Calculated properties

monoclinic LuIn2Te2S2 in #8 by HISS => volume 28.5 Å³/atom
triclinic ordered BeZn0.75Cd0.25Se2 in #1 by MACE-MPA-0 (machine-learned potential) => volume 21.1 Å³/atom
monoclinic Ca2MgS3 in #9 by PBEsol => volume 27.4 Å³/atom
tetragonal ordered Mg0.5Hg0.5Te in #115, -0.5% biaxial strain parallel to (001) by vdW-DF3-opt1 => volume 34.2 Å³/atom
tetragonal ScPtLi2 in #123, pressure: 10 GPa by r2SCAN => volume 14.9 Å³/atom
tetragonal Ba2Ca2As2O in #139 by PBEsol => volume 26.2 Å³/atom
tetragonal ordered HgSn0.5Si0.5Bi2 in #82 by LDA => volume 34.3 Å³/atom
B11 TiAu in P4/nmm by r2SCAN => volume 16.9 Å³/atom; vs experiment: TiAu (Pm-3m): volume = 17.23 Å³/atom (diffraction)
CO2 in P42/mnm by r²SCAN+D3(BJ) (remark: doubtful: two programs disagree under rVV10) => volume 14.0 Å³/atom; vs experiment: CO2 (Pa-3): volume = 14.82 Å³/atom (150 K, diffraction)
hexagonal ZrAu2Al in #194 by r²SCAN+SOC => volume 18.4 Å³/atom
MnIr in Pmma by optPBE-vdW => volume 13.2 Å³/atom; vs experiment: MnIr (P4/mmm): volume = 13.53 Å³/atom (diffraction)
BaYSe2F in P4/mmm by LDA => volume 25.5 Å³/atom